DFT results

DFT (PBEsol) run on AlGa₂As₃ (space group P3m1), (112̄0) surface, 6.0 Å thick film finished: mean distance to the closest neighbouring atom = 2.454 Å, separation of the film's two opposite outermost atomic planes = 4.512 Å, shortest interatomic distance = 2.438 Å
vdW-DF-cx run on GeSb₂Se₂Te₂ (space group R3m) finished: ΔH_f = -0.19 eV per atom
DFT (PBE) run on CsCdBr3 (space group P63/mmc), (10-10) surface, 20.5 Å film finished: surface energy γ = 0.06 J/m2
PET-OMAD-S (machine-learned potential) run on ordered TiSi₀.₅Ge₀.₅ (space group C2/m), (100) surface, 4.3 Å thick film finished: surface energy γ = 1.13 J/m2
DFT (PBE) run on NaCl-type barium monoxide, (001) surface, 16.8 Å thick film (remark: doubtful: it includes the strain energy of another functional's geometry) finished: surface energy γ = 0.29 J/m2
DFT (PBE) run on ordered SnTe₀.₃₇₅S₀.₁₂₅Se₀.₅, sheet finished: conduction band minimum below the vacuum level = 3.35 eV
HSE06 hybrid DFT run on ordered Mg₀.₅Zn₀.₅Se (space group P3m1) finished: computed max. energy gap near E_F = 2.756 eV, computed gap between the highest occupied and lowest unoccupied levels = 2.756 eV
PET-OMAD-S (machine-learned potential) run on Pt₂LaSi (space group R3̄m), neutral Si vacancy defect, 32-atom supercell, referenced to the pure elements finished: formation energy = 2.51 eV
MACE-MPA-0 (machine-learned potential) run on Al₅NbTi₂ (space group Pmm2), neutral Al vacancy defect (site 3 of 5), -3% equibiaxial strain parallel to (100) ({100} of the underlying tetragonal lattice), 32-atom simulation cell, pure elements as reservoirs finished: formation energy = 1.47 eV
AM05 run on Na₃N (sodium nitride) (space group P6/mmm), (112̄0) surface, 4.4 Å thick film finished: average DOS within approximately ±0.2 eV of the Fermi level = 0.268 states/eV per atom
DFT (PBEsol) run on CaB₃C₃ (space group R3m), Y at the Ca position, site fraction 1/4 finished: average DOS within approximately ±0.4 eV of the Fermi level = 0.281 states/eV per atom
RPBE run on rock-salt sodium fluoride, (110) surface, 11.3 Å thick film finished: computed band gap = 4.84 eV [experimental value: bulk NaF (Fm-3m): band gap 11.5 eV (approximate)]
PBE+D3(BJ) run on ZrTe₂ (zirconium ditelluride) (space group P3̄m1) finished: mean atomic volume = 28.1 A^3/atom
GFN1-xTB (tight binding) run on gamma-cuprous bromide (space group F4̄3m) finished: bulk modulus B = 51 GPa [experimental value: bulk modulus 36.6 GPa (powder, high-pressure neutron diffraction)]
DFT-LDA run on simple cubic Ge (space group Pm-3m), neutral N interstitial, 32-atom cell finished: average DOS within approximately ±0.4 eV of the Fermi level = 0.458 states/eV per atom
DFT (PBE) run on WNbCSi (space group Pmm2), Ga at the Si position, site fraction 1/8 finished: average DOS within approximately ±0.4 eV of the Fermi level = 0.437 states/eV per atom
DFT (PBE) run on SnRb₂O₂ (space group P2₁2₁2₁), (100) surface, 11.8 Å thick film finished: conduction band minimum below the vacuum level = 1.04 eV
DFT (PBEsol) run on perovskite AlTi₃C, Ge at the Al position, site fraction 1/8 finished: lattice parameter along the a axis = 4.136 Å, average nearest-neighbor distance at the 12-coordinate dopant site = 2.899 Å, relative variation of the volume per atom = -0.347 %
r²SCAN+D3(BJ) run on Zn2PBr (space group P3m1), sheet, 2 layers finished: computed band gap = 0.37 eV
DFT (PBEsol) run on AlSrGeH (space group P3m1), (112̄0) surface, 8.5 Å thick film finished: surface energy γ = 0.98 J/m2
DFT (PBEsol) run on LaGaO3 (space group Imma) finished: mean atomic volume = 11.7 A^3/atom [experimental value: LaGaO3 (Pnma): volume 11.78 Å³/atom (diffraction)]
DFT (PBEsol) run on GeC3Si6 (space group Cm), neutral Si vacancy (site 5 of 6), 30-atom cell finished: maximum host-atom displacement = 0.557 Å
DFT (PBEsol) run on ordered Al₀.₈Ga₀.₂As₀.₂Sb₀.₈ (space group Cm) finished: mean atomic volume = 27.9 A^3/atom
DFT (PBEsol) run on CsCrCl3 (space group C2/m), (100) surface, 12.4 Å film (remark: not the ground state) finished: maximum site-projected spin moment = 3.306 μ_B